DFT results

Calculations on BiCrO3 in R32 (-1% uniaxial strain along [0001]) with GGA-PBEsol (remark: without LO-TO splitting) yield a highest-frequency Γ mode without LO–TO splitting of 602 cm^-1.
With r²SCAN, we obtain for TlSe-type KInS2 in I4/mcm a calculated energy band gap of 2.72 eV.
Calculations on PbAl2TiO6 (lead aluminum titanium oxide) in P4/mmm, tetragonal with GGA-PBEsol (remark: doubtful) yield a me* of 1.13 m_0.
Calculations on Nb3V2CN4 in Amm2, orthorhombic (+4.5% biaxial strain in the (010) plane, other dimensions held) with GGA-PBE yield an electronic density of states near the Fermi level (within about 0.2 eV) of 0.449 states/eV per atom.
With GGA-PBEsol, we obtain for MnTe (manganese telluride) in P63/mmc, hexagonal (+0.75% shear strain between [0001] and [1-100]) (remark: doubtful) an electronic density of states near the Fermi level (within about 0.2 eV) of 0.351 states/eV per atom.
Calculations on Mg7S5Se2 in I-4m2, tetragonal with GGA-PBEsol yield a formation energy of -1.35 eV/atom.
Measurements on ZrO2 (phase not stated) find a bulk modulus of 212 GPa. Calculations on ZrO2 (zirconium oxide) in P42/nmc, tetragonal with optB88-vdW yield a bulk modulus B of 174 GPa.
With GGA-PBEsol, we obtain for TlI-type SnS (-1.5% biaxial strain in the (100) plane) a longest Sn–neighbour distance in the first coordination sphere of 2.858 Å.
When unstrained SrSb2O6 (P-31m) is measured, the volume is 14.35 Å³/atom (294 K, diffraction). Calculations on PbSb2O6-type SrSb2O6 (-2.4% biaxial strain in the (0001) plane) with RPBE yield a V/N of 15.4 Å³/atom.
Calculations on Ba8Sb4OH2 in I4/mmm, tetragonal (+2.4% biaxial strain in the (001) plane, other dimensions held) with GGA-PBEsol yield a me* of 0.19 m_0.
With WC, we obtain for PdAu4Cu3Sn4 intermetallic in C2/m, monoclinic an electronic density of states near the Fermi level (within about 0.4 eV) of 0.352 states/eV per atom.
Calculations on PbIn intermetallic in R-3m, rhombohedral with MS2 yield a V/N of 27.7 Å³/atom.
Calculations on InAl3N4 (indium aluminum nitride) in P3m1, trigonal (at 2 GPa) with GGA-PBEsol (remark: without LO-TO splitting) yield a highest-frequency Γ mode without LO–TO splitting of 816 cm^-1.
With rigid-ion Morse (force field), we obtain for ZrGe2SiO8 in Cmmm, orthorhombic a V/N of 10.0 Å³/atom.
Calculations on Mo2Co intermetallic in Fm-3m, cubic (at 6 GPa) with PET-OMAD-S (machine-learned potential) yield a V/N of 14.8 Å³/atom.
With LDA, we obtain for 2H-WSSe in P63mc, hexagonal a me* of 0.46 m_0.
With LAK, we obtain for InGa5N6 (indium gallium nitride) in P3m1, trigonal (+3% biaxial strain in the (0001) plane) a calculated direct gap Eg,dir of 1.495 eV.
With PBE+D3(BJ), we obtain for ZrPtS4 (zirconium platinum sulfide) in P2/m, monoclinic a me* of 0.45 m_0.
Calculations on ZrZnP (zirconium zinc phosphide) in P-62m, hexagonal (+2.4% uniaxial strain along [0001]) with GGA-PBE yield a V/N of 16.3 Å³/atom.
Calculations on AgInPBr in P2/m (at 6 GPa) with GGA-PBEsol yield an a-axis lattice constant of 6.691 Å, a b-axis lattice constant of 3.786 Å, a cell parameter along the c axis of 9.494 Å, a theoretical density of 6.915 g cm⁻³, an average nearest-neighbor distance of 2.605 Å and a shortest bond length from Br to its first coordination sphere of 2.708 Å.
With GGA-PBEsol, we obtain for Co2TiWO8 (cobalt titanium tungsten oxide) in Amm2, orthorhombic (on the lattice of Co2ZrWO8) a highest spin magnetic moment among all atomic sites of 2.849 μB.
With GGA-PBE, we obtain for Zr3TiO8 in Amm2 (-1.5% uniaxial strain along [100], other dimensions held) a calculated direct gap Eg,dir of 2.844 eV.
With PET-OMat-S (machine-learned potential), we obtain for Si6C in R3m (-0.75% uniaxial strain along [11-20]) a ΔE vs. the undeformed cell of 0.492 meV atom⁻¹ and an axial stress under uniaxial loading (tensile positive) of -1.140 GPa.
With SCAN, we obtain for FeNi3CuAl3 intermetallic in P4mm, tetragonal a calculated energy band gap of 0.00 eV.